First-principles data

DFT-HSE06 run on GeTe (Pnma) finished: calculated lowest direct bandgap = 0.82 eV
DFT-r2SCAN run on CaSO₄ (I4₁/amd), (100)-oriented surface finished: valence band maximum below the vacuum level = 7.66 eV
DFT-r2SCAN run on Li₄Lu₂HfPt₉Be₃₈ (P3m1) finished: net magnetization = 0.00 Bohr magnetons per atom
DFT-r2SCAN run on Sr₂Ta₅Fe₄Co₂Sb₅S₂ (I-4m2) finished: formation energy per atom = -0.47 eV/atom
r²SCAN+U run on KFePtO₄ (Pnma) finished: formation energy per atom = -1.32 eV/atom
Boltzmann equation in r²SCAN run on Cs₄Sn₂Br₃Cl₉ (Cmm2), temperature: 300 finished: κph anisotropy ratio (max/min, 300 K, r2SCAN-BTE) = 1.06, mean relative spectral width of the phonon modes at 300 K from Boltzmann transport theory at the r²SCAN level = 7.48 %, proportion of κL due to wave-like phonon tunnelling at 300 K (Boltzmann equation, r2SCAN) = 31.07 %
DFT-HSE06 run on zavaritskite (BiOF) (P4/nmm) finished: calculated lowest direct bandgap = 4.50 eV, calculated band gap with SOC = 4.02 eV [expt.: band gap 3.64 eV, optical gap 3.67 eV (from a Tauc plot for an indirect gap, at an unstated temperature, by diffuse reflectance, on a powder)]
DFT-r2SCAN run on LaAgZnTeO₆ (P2₁), (011)-oriented surface finished: specific surface energy = 0.75 J/m²
AMSET without the carriers' screening of phonons (r²SCAN's bands fitted to HSE06's, with spin-orbit coupling) run on PbSnS₂ (P2₁/m), temperature: 600, bands: hse06, carriers: electrons, doping: 19 finished: AMSET electron drift mobility at T = 600 K = 58 cm² V⁻¹ s⁻¹, electron drift mobility along the second-best axis at T = 600 K from AMSET = 61 cm² V⁻¹ s⁻¹, Fröhlich scattering fraction for electrons in the impurity-free crystal at 600 K = 97 %, Fröhlich scattering rate for electrons in the pristine material at 600 K = 107.2 per ps, μe (n = 10¹⁹ cm⁻³, 600 K, AMSET) = 52 cm² V⁻¹ s⁻¹, n-type electrical conductivity from AMSET at a carrier density of 10¹⁹ cm⁻³ and T = 600 K = 84 S/cm
r²SCAN+rVV10 run on ScV3O9 (C2/c) finished: net magnetization = 0.00 Bohr magnetons per atom
r²SCAN+rVV10 run on Bi₂O₂ICl (P4/nmm) finished: shear modulus G = 26 GPa, Young's modulus = 67 GPa
r²SCAN+U run on FeGaBP₃O₁₂ (P6₃) finished: shear modulus G = 49 GPa, Young's modulus = 121 GPa
AMSET without the carriers' screening of phonons (r²SCAN's bands fitted to HSE06's, with spin-orbit coupling) run on BaAu2S2 (I41/amd), temperature: 600, bands: hse06, carriers: holes, doping: 19 finished: Seebeck coefficient calculated with AMSET at 600 K and a hole concentration of 10¹⁹ cm⁻³ = 463 uV/K, maximum p-type power factor at 600 K from AMSET = 6.2 μW/(cm K²), maximum p-type power factor along the best axis at 600 K from AMSET = 9.0 μW/(cm K²), p-type power factor anisotropy at 600 K (AMSET, best-axis peak over worst-axis value at the same doping) = 17.6, p-type zT_max at 600 K for an assumed κ_lat = 0.31
DFT-r2SCAN run on Ag2ZnSiTe4 (I-4) finished: energy relative to competing phases = -7 meV atom⁻¹
DFT-r2SCAN run on Nb₅C₄O (R-3m) finished: formation energy per atom = -0.88 eV/atom
DFT-r2SCAN run on Zr₂NbB₆ (P6/mmm) finished: volume = 9.9 Å³ per atom
r²SCAN+rVV10 run on Rb₄O (I4/mmm) finished: formation energy per atom = -0.64 eV/atom
DFT-HSE06 run on GaAlH₄S₂BrCl₅ (P1) finished: calculated band gap Eg = 5.41 eV
HSE06 with spin-orbit coupling where it matters, averaged at 300 K, over all directions run on Li₂TiO₂ (P6₃/mmc) finished: HSE06 mean hole effective mass mh* = 1.29 m0
DFT-PBEsol run on ScHf₃Be₄Ge₄ (P-3m1), (11-28)-oriented surface finished: specific surface energy = 1.97 J/m²
TASK run on InS (C2/m) finished: calculated band gap Eg = 2.42 eV [expt.: InS (β, orthorhombic, Pnnm): band gap 2.07 eV (indirect)]
DD-RSH-CAM with spin-orbit coupling run on CuBe₂AlTe₄ (I-4) finished: calculated smallest vertical gap relative to the band gap Eg, both from DD-RSH-CAM = 0.02 eV
r²SCAN+rVV10 run on Cu₂ZnGaSi₂P₃S₃ (P2), (031)-oriented surface (remark: may be polar) finished: specific surface energy = 1.06 J/m²
DFT-r2SCAN run on FeCoB (P4/mbm) finished: site magnetic moment (max.) = 2.47 Bohr magnetons, magnetic polarization J = 1.64 T, abs((N_↑ − N_↓)/(N_↑ + N_↓)) at EF = 70 %, energy gain of the FM state over the most stable alternative spin configuration = 116.9 meV per magnetic atom